Calculated properties

yttrium scandium nitride YSc4N5 (I4/m, No. 87); r2SCAN; lattice constant a 7.258 Å; lattice constant c 4.609 Å; density 4.634 g/cm³; mean distance to the nearest neighbour 2.230 Å; shortest distance between two atoms 2.211 Å
PbF2 (P41212); r2SCAN; lattice constant a 5.109 Å; lattice constant c 8.109 Å; density 7.694 g/cm³; mean distance to the nearest neighbour 2.326 Å; shortest distance between two atoms 2.326 Å; vs measured: PbF2 (phase not stated): density = 8.24 g/cm³ (298 K)
Na3As-type trirubidium antimonide, Sb-site Ge, sublattice concentration 1/6; PBEsol; lattice constant a 6.276 Å; lattice constant c 11.20 Å; mean distance from the doped site to its 11 nearest neighbours 3.918 Å; change in volume per atom 0.263 %
copper monoxide (CuO) (P4_2/mmc, No. 131), O-site N, dopant: N, 12.5%; PBE; lattice constant a 2.940 Å; lattice constant c 5.139 Å; mean distance from the doped site to its 4 nearest neighbours 1.923 Å; change in volume per atom -0.968 %
scandium indium aluminum nitride Sc3In2AlN6 (P4mm, No. 99); r2SCAN; lattice constant a 3.196 Å; lattice constant c 13.47 Å
manganese monoselenide (MnSe), (001)-oriented slab, ca. 10 Å thick; LDA; lattice constant a 3.609 Å; mean distance to the nearest neighbour 2.482 Å; height between the outermost atoms 7.908 Å
Ti5Al2C3 MAX phase; r2SCAN; lattice constant a 3.067 Å; lattice constant c 48.49 Å; vs measured: a = 3.064, c = 48.23 Å (powder, X-ray diffraction)
magnesium zinc oxide MgZn5O6 (P1, No. 1); PBE; lattice constant a 3.292 Å; lattice constant b 5.280 Å; lattice constant c 8.688 Å
indium gallium aluminum phosphide In2GaAlP4 (Cm, No. 8); r2SCAN; lattice constant a 13.31 Å; lattice constant b 4.008 Å; lattice constant c 6.976 Å; density 4.079 g/cm³; mean distance to the nearest neighbour 2.412 Å; β of the conventional cell 99.88 °
GeSi2N4 (Pm); PBEsol; lattice constant a 7.740 Å; lattice constant b 2.966 Å; lattice constant c 7.768 Å; β of the conventional cell 119.7 °
tantalum vanadium nitride TaVN2 (Cm, No. 8); r2SCAN; lattice constant a 10.13 Å; lattice constant b 5.619 Å; lattice constant c 5.065 Å; β of the conventional cell 120.0 °
BeZnO2 (P3m1), In substituting for Zn (site 2 of 3), 16.7% In; PBE; lattice constant a 2.993 Å; lattice constant c 15.29 Å; mean distance from the doped site to its 4 nearest neighbours 2.191 Å; change in volume per atom 3.285 %
hafnium zirconium titanium nitride Hf2Zr2TiN5 (R3m, No. 160), Hf-site Pb (site 2 of 2), sublattice concentration 1/8; r2SCAN; lattice constant a 3.218 Å; mean distance from the doped site to its 6 nearest neighbours 2.442 Å; change in volume per atom 2.495 %
ZrCuSiAs (P4/nmm, No. 129); PBEsol; lattice constant a 3.639 Å; lattice constant c 9.516 Å; vs measured: a = 3.674, c = 9.571 Å
dilithium cuprate (Li2CuO2) (C2/m, No. 12), Cu-site Au, sublattice concentration 1/5; PBEsol; lattice constant a 4.729 Å; lattice constant b 9.202 Å; lattice constant c 2.950 Å; mean distance from the doped site to its 4 nearest neighbours 2.015 Å; change in volume per atom 3.027 %
lutetium oxide chloride (LuOCl) (P4/nmm, No. 129); PBE; lattice constant a 3.738 Å; lattice constant c 8.267 Å; density 6.509 g/cm³; mean distance to the nearest neighbour 2.472 Å; mean distance from Lu to its 4 nearest neighbours 2.190 Å